r2SCAN+D3(BJ) predicts that LaF3 (Pnma, orthorhombic) (under uniaxial strain of +1% in the [100] direction) has an atomic volume of 14.2 Å3/atom. When unstrained LaF3 (P-3c1) is measured, the volume is 13.69 Å³/atom (diffraction).
DFT-PBEsol predicts that MnS (R-3m, rhombohedral) ((0001) biaxial strain, ε = -1.6%) has an atomic volume of 15.7 Å3/atom. As measured, unstrained MnS (F-43m) has a volume of 21.95 Å³/atom (diffraction).
WC gives BaNiS2 (P4/nmm, tetragonal) (under uniaxial strain of -1% in the [001] direction) an atomic volume of 20.7 Å3/atom. When unstrained BaNiS2 (P4/nmm) is measured, the volume is 21.82 Å³/atom (diffraction).
CHGNet 0.3.0 (machine-learned potential) gives Mn3Sn (P63/mmc, hexagonal) an atomic volume of 14.9 Å3/atom. Experimentally, Mn3Sn (P63/mmc) has a volume of 15.77 Å³/atom (diffraction).